As2Se3, sheet, +2.4% uniaxial strain along a shortest lattice vector, other dimensions held
functional: LDA
E(ε) − E(0): 3.630 meV/atom
2D uniaxial stress σ (positive in tension): 1.589 N/m

MnFe2Co2 (Fmmm, No. 69), -3% biaxial strain in (001), no Poisson relaxation
functional: GGA-PBE
average nearest-neighbor distance ⟨dNN⟩: 2.367 angstrom
minimum first-shell distance around Mn: 2.367 angstrom
longest center-to-vertex distance in the Mn coordination polyhedron: 2.421 angstrom

PbCdSnH2 (P3m1, No. 156)
functional: r²SCAN
calculated smallest valence-to-conduction band gap at the same k-point: 0.888 eV

potarite (PdHg)
functional: GGA-PBEsol
density ρ: 14.93 g/cm3
average nearest-neighbor distance ⟨dNN⟩: 2.840 angstrom
lattice parameter a: 3.017 angstrom
c-axis length: 3.750 angstrom
Hg-site bond length averaged over the 12 nearest neighbours: 2.899 angstrom
measured: density = 15.03 g/cm³ (potarite, calculated from X-ray cell), a = 3.02, c = 3.706 Å (potarite, tetragonal)

MgCdNF (P3m1, No. 156)
functional: GGA-PBE
bulk modulus: 68 GPa

TiOsSb (P31m, No. 157)
functional: MACE-MPA-0 (machine-learned potential)
bulk modulus: 142 GPa

alpha-quartz SiO2 (P3221)
functional: HSEsol
calculated smallest valence-to-conduction band gap at the same k-point: 7.877 eV
measured: SiO2 (P42/mnm): optical gap = 8.75 eV (single crystal, 290 K, optical absorption threshold)

Hf3VO8 (C2/m, No. 12), +2% [010] uniaxial strain
functional: GGA-PBEsol
lattice parameter a: 9.390 angstrom
b-axis length: 6.402 angstrom
c-axis length: 4.726 angstrom
density ρ: 8.351 g/cm3
average nearest-neighbor distance ⟨dNN⟩: 1.994 angstrom
minimum first-shell distance around Hf: 2.042 angstrom